Simulation summary

Within r²SCAN+U, Al1 Ga1 Ge1 O5 (#10) (no spin) is found to have an atomic volume of 10.0 Å³/atom.
Within r²SCAN+U, FePO4 (P-1) is found to have a mass per unit volume of 3.21 g/cm^3 and an energy above the convex hull of competing phases of -25 meV atom⁻¹. Experiment gives FePO4 (α, trigonal, P3121) a density of 3.02 g/cm³.
Cr2 F11 Na1 O1 W2 (#5) was studied in r²SCAN+U, where its bulk elastic modulus equals 48 GPa.
B2 Mg3 N4 (#71) was studied in r2SCAN, where its atomic volume equals 10.1 Å³/atom.
a Mn2 Si1 Ti1(331) slab (#225) was studied in r2SCAN, where its workfunction equals 3.76 eV.
Within PBEsol+DMFT at 600 K, BaMoO3 (Pn-3) is found to have a magnetic-ion share of the DMFT DOS at the gap edge where that share is smaller (0 if gapless or if a wide band sets the gap) of 0.00 %.
Ce2Fe3Ni (R-3m) was studied in r²SCAN+rVV10, where its site magnetic moment (max.) equals 2.49 μ_B, its magnetization equals 0.00 T and its absolute spin polarisation at the Fermi level equals 0.00 %.
a Ba2 H12 Mg1 N6(01-15) slab (#148) was studied in r2SCAN, where its γ_surf equals 0.15 J m-2.
a Ga1 In1 O5 Sn1(10-1) slab (#10) was studied in r2SCAN, where its γ_surf equals 0.98 J m-2.
Al2W3N6 (P63/mcm) was studied in AFQMC on the volume (with the RPA's size correction), where its bulk modulus from auxiliary-field quantum Monte Carlo equals 292 GPa, its V_0 (AFQMC) equals 9.68 Å³/atom and its auxiliary-field quantum Monte Carlo correction to the volume equals -0.4 %.
Within r2SCAN, Ni1 O5 Sr3 (#123) (remark: the magnetic order is undecided) is found to have a total magnetic moment per atom of 0.08 μB per atom.
Mo6 Se6 Sr1 (#2) was studied in r²SCAN+rVV10, where its atomic volume equals 22.5 Å³/atom.
Bi1 Cs2 Cu3 F11 (#6) was studied in r²SCAN+U, where its heat of formation equals -2.33 eV/atom.
zinc-blende MgSe (F-43m) was studied in r2SCAN, where its bulk elastic modulus equals 50 GPa. Experiment gives MgSe (Fm-3m) a bulk modulus of 62.8 GPa (powder, energy-dispersive X-ray diffraction under pressure).
Al2 O5 Ta1 (#14) (no spin) was studied in r2SCAN, where its calculated min. direct gap equals 0.92 eV.
Within r2SCAN, RuSiO4 (P21) is found to have a site magnetic moment (max.) of 1.05 μ_B, a magnetization of 0.00 T and an absolute spin polarisation at the Fermi level of 0.00 %.